Computed values

Measurements on Er5Sb3 (Pnma) find a volume of 26.66 Å³/atom (diffraction). When Er5Sb3 (P6_3/mcm, #193) is calculated with r²SCAN+rVV10, the atomic volume is 26.0 A^3/atom.
We ran r2SCAN meta-GGA on GaPaTc2 (P4/mmm, #123) and found that its atomic volume is 16.8 A^3/atom.
In the lab, Ba7Br2O15Ru4 (R-3m) shows a volume of 18.31 Å³/atom (diffraction). When Ba7Br2O15Ru4 (R-3m, #166) is calculated with r2SCAN meta-GGA, the atomic volume is 18.5 A^3/atom.
When AsS3Y4 (Pm-3m, #221) is calculated with r2SCAN meta-GGA, the atomic volume is 22.0 A^3/atom.
When Ga8Mg3Pd3 (Immm, #71) is calculated with r2SCAN meta-GGA, the atomic volume is 17.5 A^3/atom.
We ran r2SCAN meta-GGA on AuPt3Si4Sr2 (P-4m2, #115) and found that its atomic volume is 18.7 A^3/atom.
When NiIr5Zn6 (Cmmm) is calculated with r2SCAN meta-GGA, the atomic volume is 13.3 A^3/atom.
When TbN (Fm-3m) is measured, the volume is 15.01 Å³/atom (diffraction). When TbN (Fm-3m) is calculated with r2SCAN meta-GGA, the atomic volume is 14.9 A^3/atom.
We ran r2SCAN meta-GGA on F6GaHgNa (P-31c, #163) and found that its atomic volume is 13.7 A^3/atom.
When La3Rh2PdIn3 (P-62m) is calculated with r2SCAN meta-GGA, the atomic volume is 23.5 A^3/atom.
We ran r²SCAN+rVV10 on LiTlHgS2 (C2/m) and found that its atomic volume is 23.7 A^3/atom.
When Cu4F8Rb (C2/m, #12) is calculated with r²SCAN+U, the atomic volume is 17.5 A^3/atom.
We ran r2SCAN meta-GGA on La2Pd3Ag6 (P-62m) and found that its atomic volume is 21.0 A^3/atom.
When HfPt2Y2 (P4/mbm, #127) is calculated with r2SCAN meta-GGA, the atomic volume is 22.5 A^3/atom.
When CaCo4Ga2Y2 (C2/m, #12) is calculated with r2SCAN meta-GGA, the atomic volume is 18.5 A^3/atom.
When Au2FeLa5 (Pbam, #55) is calculated with r2SCAN meta-GGA, the atomic volume is 28.6 A^3/atom.
When Fe2Li2NpO6 (C2/m, #12) is calculated with r²SCAN+U, the atomic volume is 11.2 A^3/atom.
When CuNi3 (P-6m2, #187) is calculated with r2SCAN meta-GGA, the atomic volume is 10.8 A^3/atom.
When Ga2IrRhY2 (Pmc2_1, #26) is calculated with r2SCAN meta-GGA, the atomic volume is 19.0 A^3/atom.
We ran r2SCAN meta-GGA on F6KRbRu (P312, #149) and found that its atomic volume is 20.1 A^3/atom.
When SbZnZr4 (P4/mcc, #124) is calculated with r2SCAN meta-GGA, the atomic volume is 21.4 A^3/atom.
We ran r²SCAN+U on LiMnPuO6 (P-31c) and found that its atomic volume is 11.6 A^3/atom.
We ran r2SCAN meta-GGA on Ca3N3Ta (Cmcm, #63) and found that its atomic volume is 17.1 A^3/atom.
We ran r2SCAN meta-GGA on As3BaZn3 (Pm-3n, #223) and found that its atomic volume is 23.8 A^3/atom.